DFT results

orthorhombic Ba1 Hf1 O7 Ti2 [Imma, no. 74] by DFT (PBEsol) (remark: doubtful: the result may have an error that comes from the set-up or the analysis) -> hole effective mass (harmonic mean over directions) 0.672 mₑ
rutile vanadium dioxide, spins alternating (001) planes by DFT (PBE) -> lattice parameter a 4.615 angstrom, cell length c 2.779 angstrom, theoretical density 4.653 g/cm³, avg. NN distance rNN 1.912 angstrom [experimental value: VO2 (tetragonal, P42/mnm): a = 4.549 Å, density 4.65 g/cm³ (theoretical density)]
Cr3Si-type triniobium aluminide, +0.5% biaxial strain in the (110) plane by PET-OMat-S (machine-learned potential) -> energy relative to the unstrained structure 0.379 meV per atom, mean in-plane normal stress in the tension-positive convention 0.685 GPa
cubic EuS (europium monosulfide) [Fm-3m, no. 225] by PBEsol+U -> largest atomic spin magnetic moment 6.816 μB
Ni (nickel) by DFT (PBEsol) (remark: doubtful) -> elastic constant C11 313.4 GPa, elastic constant C12 184.7 GPa, Poisson's ratio (Voigt–Reuss–Hill average) 0.299, longitudinal wave velocity of the polycrystalline aggregate 6.264 km s⁻¹ [experimental value: C11 250 GPa (rounded values), C12 147 GPa (cubic, single crystal, 298 K), Poisson's ratio 0.31 (polycrystal, 295 K), longitudinal speed of sound 5810 m/s, or 5.81 km/s (fcc, 293 K)]
rhombohedral C5 Nb2 W1 Zr2 [R-3m, no. 166] by DFT (PBE) -> formation energy per atom -0.58 eV atom⁻¹
orthorhombic ordered Co2Hf0.5Zr0.5Ge2 [Cmmm, no. 65] by DFT (PBE) -> volume 14.7 Å3/atom
orthorhombic S4 Sn1 Ti1 [Imma, no. 74], +0.5% uniaxial strain along [010] by DFT (PBE) -> energy relative to the unstrained structure 0.070 meV per atom, tension-positive uniaxial stress 0.278 GPa